{"formula": "rhombohedral SnZnSe₂", "sg": "No. 160", "case": "2D sheet, thickness of 2 layers", "xc": "PBE+D3(BJ)", "cleavage energy [J/m^2]": 0.40}
{"formula": "(101̄0) wurtzite CdS surface", "case": "3.6 Å thick film", "xc": "DFT-PBEsol", "surface formation energy [J/m^2]": 0.32}
{"formula": "rock-salt ZnO", "case": "Mg replacing Zn (MgZn), 1/16 substitution", "xc": "DFT-PBE", "remark": "doubtful", "calculated widest DOS gap near the Fermi level EF [eV]": 0.806, "experiment": "undoped ZnO (wurtzite, P63mc): band gap 3.37 eV"}
{"formula": "(112̄0) CuPt-ordered InAlP₂ surface", "sg": "No. 160", "case": "6.0 Å thick film", "xc": "DFT (LDA)", "remark": "doubtful: it includes the strain energy of another functional's geometry", "surface formation energy [J/m^2]": 0.95}
{"formula": "(110) tetragonal Li₄BaN₂ surface", "sg": "No. 141", "case": "4.1 Å thick film", "xc": "DFT-PBEsol", "average nearest-neighbour interatomic distance [Å]": 2.002, "film thickness (nucleus to nucleus) [Å]": 2.797, "minimum distance between any two atoms [Å]": 1.814}
{"formula": "defect chalcopyrite CdGa₂Se₄", "sg": "No. 82", "case": "biaxially strained by +3% in the (001) plane", "xc": "PBE0@PBE", "calculated widest DOS gap near the Fermi level EF [eV]": 2.941, "calculated HOMO-LUMO gap [eV]": 2.941, "experiment": "unstrained CdGa2Se4 (defect chalcopyrite, I-4): band gap 2.43 eV (298 K)"}
{"formula": "(112̄0) trigonal FeNiTe₂ surface", "sg": "No. 164", "case": "5.8 Å thick film", "xc": "DFT-PBE", "remark": "doubtful", "work function [eV]": 4.43}
{"formula": "4H-SnS₂", "case": "2D sheet, layer count 1", "xc": "DFT (LDA)", "calculated Eg^dir [eV]": 1.663, "experiment": "bulk SnS2 (P-3m1): smallest direct gap 2.88 eV (optical measurement)"}
{"formula": "(112̄0) hexagonal Mn₂BiAs surface", "sg": "No. 187", "case": "3.8 Å thick film", "xc": "DFT-PBEsol", "average nearest-neighbour interatomic distance [Å]": 2.468, "film thickness (nucleus to nucleus) [Å]": 2.995, "minimum distance between any two atoms [Å]": 2.392}
{"formula": "hexagonal TaMoS₄", "sg": "No. 187", "case": "P replacing S (PS) (next to 3 Mo), 1/36 substitution", "xc": "DFT (LDA)", "remark": "doubtful: it includes the strain energy of another functional's geometry", "substitution energy E_sub [eV]": 1.87}
{"formula": "W2Mo", "sg": "I4/mmm", "xc": "WC", "N(E) within ~0.2 eV of EF [states/eV per atom]": 0.513, "average Fermi velocity [10⁵ m/s]": 7.232}
{"formula": "(112̄0) rhombohedral PbSnSeTe surface", "sg": "No. 160", "case": "4.4 Å thick film", "xc": "HSE06@PBE", "calculated Eg^dir [eV]": 1.609}
{"formula": "face-centered cubic Pt", "xc": "DFT-PBEsol", "volume [Å³ per atom]": 15.0, "experiment": "volume 15.09 Å³/atom (diffraction)"}
{"formula": "2H-WTe₂", "sg": "No. 194", "case": "2D sheet, thickness of 3 layers", "xc": "rVV10", "cleavage energy [J/m^2]": 0.47}
{"formula": "(0001) 4H-Ge surface", "sg": "No. 194", "case": "6.6 Å slab, dangling bonds saturated with H", "xc": "HSEsol", "calculated VBM–CBM gap [eV]": 1.41}
{"formula": "rhombohedral YSc₂InN₄", "sg": "No. 160", "case": "neutral Sc on the Y site (ScY), 32 atoms per supercell, pure elements as reference", "xc": "DFT-PBE", "formation energy [eV]": -0.40}
{"formula": "trigonal TaSiC₂", "sg": "No. 156", "case": "Nb replacing Ta (NbTa), 1/9 substitution", "xc": "DFT-PBEsol", "N(E) within ~0.4 eV of EF [states/eV per atom]": 0.412}
{"formula": "WO2Cl2", "sg": "Pmc21", "xc": "rev-vdW-DF2", "calculated VBM–CBM gap [eV]": 1.86, "experiment": "WO2Cl2 (Cc): band gap 2.8 eV (UV-vis diffuse reflectance)"}
{"formula": "PbFCl-type CaHBr", "case": "2D sheet, thickness of 3 layers", "xc": "DFT-PBE", "ionization potential [eV]": 6.88}
{"formula": "(112̄0) trigonal SrCdZnAs₂ surface", "sg": "No. 156", "case": "4.3 Å thick film", "xc": "HSE06@PBE", "ionization potential [eV]": 4.70}
{"formula": "monoclinic WMoTe₄", "sg": "No. 8", "xc": "rVV10", "remark": "doubtful", "electron band mass [m₀]": 0.57}
{"formula": "(001) rock-salt NiH surface", "case": "7.4 Å thick film", "xc": "DFT-PBE", "surface formation energy [J/m^2]": 1.23}
{"formula": "monoclinic Sn₂GeSi₅", "sg": "No. 8", "case": "neutral Si on the Sn site (SiSn) (site 2 of 4), 48 atoms per supercell, pure elements as reference", "xc": "AM05", "remark": "doubtful: it includes the strain energy of another functional's geometry", "formation energy [eV]": -0.51}
{"formula": "orthorhombic NaKCl₂", "sg": "No. 63", "xc": "DFT-PBEsol", "hole effective mass mh* harmonically averaged over directions [m₀]": 4.843}